formula, symmetry, case, functional, remark, result, measured
Pb₇Bi₂, P3̄1m, -2.4% biaxial strain parallel to (0001), GGA-PBEsol, "doubtful: the k-mesh, or the interpolation on it, may be too coarse", DOS near EF (about ±0.2 eV) 0.644 states/eV per atom; energy difference ΔE with respect to the unstrained lattice 8.419 meV per atom; mean in-plane stress σ∥ (positive = tensile) -1.916 GPa, -
Rh₈Li₃ZnGe₄, I4/mmm, -, MACE-MPA-0 (machine-learned potential), -, isotropic shear modulus μ (Hill approximation) 65.50 GPa; isotropic Young's modulus in the Voigt–Reuss–Hill (VRH) scheme 169.5 GPa; elastic stiffness constant C11 226.7 GPa; elastic stiffness constant C12 118.2 GPa; elastic stiffness constant C13 85.14 GPa; elastic stiffness constant C33 209.9 GPa, -
Ge₄H₈N₂S₂, C2/c, -, r²SCAN+rVV10+SOC, -, average volume per atom 14.2 A^3/atom, -
Tl₃Bi₃Te₅Se, Cm, -, HSE06 hybrid DFT, -, calculated lowest direct band-gap energy E_dir 0.905 eV; mh* (harmonic average over directions) 0.216 m_0, -
La₅PAs₄, Immm, -, PET-MAD-S 1.6 (machine-learned potential), -, isotropic shear modulus μ (Hill approximation) 45.01 GPa; isotropic Young's modulus in the Voigt–Reuss–Hill (VRH) scheme 108.4 GPa; VRH Poisson's ratio 0.204; longitudinal wave velocity of the polycrystalline aggregate 4.523 km s⁻¹; shear sound speed (polycrystalline) 2.757 km s⁻¹; ΘD (elastic) 295.9 K, -
Sc₂Hf₅ZrN₈, I4/mmm, -, PET-OMat-S (machine-learned potential), -, average volume per atom 11.7 A^3/atom, -
rock salt TiN, -, -, r2SCAN meta-GGA, -, average volume per atom 9.5 A^3/atom, volume 9.49 Å³/atom (diffraction)
BaScSiF, P4/nmm, -, HSE06 hybrid DFT, -, calculated lowest direct band-gap energy E_dir 1.397 eV, -